Calculated properties

crystal, symmetry, system, theory, remark, volume per atom [Å³/atom], lab value
CuNi5Zn2, #139, -, PBEsol, -, 11.0, -
alpha-TeO2, P41212, +1% biaxial strain in the (001) plane, LAK, -, 15.7, unstrained TeO2 (P41212): volume = 14.70 Å³/atom (diffraction)
As3Ga5In3Sb5, #25, "(100) biaxial strain, ε = +0.5%", r2SCAN, -, 29.0, -
Ag5Al3, #156, -, PET-OMat-S (machine-learned potential), -, 17.2, -
HgLi2SSe3Si, #8, "Cm configuration, 50% heteroatomic pairs", PBEsol, -, 23.2, -
O6PbSrTi2, #123, -, PBEsol, -, 11.9, -
Ba2Na2O2S4U, #2, "(001) biaxial strain, ε = +3%", PBEsol, -, 23.5, "unstrained Ba2Na2O2S4U (P-1): volume = 22.92 Å³/atom (100 K, diffraction)"
Al2BaO6Ti, #146, "R3 configuration, 67% heteroatomic pairs", rigid-ion Morse (force field), -, 13.8, -
C6H10INO2, P-1, at 2 GPa, PET-OMat-S+D3(BJ) (machine-learned potential), -, 8.8, "C6H10INO2 (P-1) at ambient pressure: volume = 10.57 Å³/atom (293 K, diffraction)"
AgCdCuGeSe2Te2, #1, [010] axis strained uniaxially by -2%, PET-MAD-S 1.6 (machine-learned potential), -, 27.3, -
HgNa, #63, at 4 GPa, PET-OMat-S (machine-learned potential), -, 22.3, HgNa (Cmcm) at ambient pressure: volume = 25.26 Å³/atom (diffraction)
Au4Cd3Sr, #156, -, r2SCAN, -, 23.1, -
Pb4SSe2Te, #69, -, r2SCAN, -, 30.2, -
cubic perovskite NbO3Sr, -, -, optB86b-vdW, -, 13.5, NbO3Sr (Pnma): volume = 13.07 Å³/atom (diffraction)
CoCuNiSn2, #156, -, PBEsol, -, 15.4, -
TiVO3, Pm-3m, -, PET-OMat-S (machine-learned potential), not the ground state, 11.1, -
HfNi4ScSi2, #38, -, PBEsol, -, 13.3, -
As4GaIn3, #139, -, r2SCAN, -, 22.1, -
Al2Ru, #139, [001] axis strained uniaxially by +1%, revTPSS, -, 13.8, -
Al3As7Ga3In, #160, -, HSE03+SOC, -, 23.8, -
Ni3Si4Zr2, #164, -, OFR2, -, 15.3, -
Al4As4GaInSb2, #12, -, PET-OMat-S (machine-learned potential), -, 21.7, -
H6Si2Zn, #14, -, r2SCAN+D3(BJ), -, 12.7, -
In4N3P, #8, -, GFN1-xTB (tight binding), -, 19.6, -